When trigonal Fe9Al2Pt [P-3m1] is calculated with PBEsol+DMFT, the largest screened d-shell local moment in the paramagnetic phase is 1.539 μ_B, the largest instantaneous d-shell moment m_inst is 2.230 μ_B and the quasiparticle mass enhancement 1/Z is 3.643.
When monoclinic In2AlGa2P4As [Cm] (uniaxially strained by -2.4% along [100]) is calculated with DFT-PBEsol, the effective mass of electrons is 0.10 m₀.
We ran HSE06+BSE on hexagonal SiAs2O7 [P6_3/m] (using the SiP2O7 cell parameters) and found that its electron–hole binding energy of the lowest direct excitonic state is 0.910 eV, its excitation energy of the lowest-lying bright excitonic state is 5.073 eV and its n(589 nm) with excitonic effects is 1.824.
When orthorhombic In2Au4SbBi [Fmmm] is calculated with DFT-HSE06 (remark: doubtful), the density of states within about 0.2 eV of the Fermi energy is 0.294 states/eV per atom.
We ran MACE-MPA-0 (machine-learned potential) on W4NiGaS8 [F-43m] and found that its atomic volume is 17.4 Å³/atom.
When TaCo6Cu [P4/mmm] is calculated with DFT-PBEsol, the atomic volume is 11.3 Å³/atom.
As measured, C10H12N2 (Cc) has a = 5.113, b = 16.402, c = 10.171 Å (single crystal, 100 K, single-crystal X-ray diffraction, on the paper's own axes). When monoclinic C10H12N2 [Cc] (2 GPa) is calculated with r2SCAN+D3(BJ), the lattice constant a is 4.656 Å, the c is 9.748 Å, the density ρ is 1.424 g/cc, the average distance from each atom to its closest neighbor is 1.126 Å, the minimum first-shell distance around H is 1.041 Å and the first-shell H bond distance (max.) is 1.096 Å.
We ran MACE-MPA-0 (machine-learned potential) on HfMo6P4 [P-6m2] (remark: without LO-TO splitting) and found that its highest-frequency Γ mode without LO–TO splitting is 342 cm-1.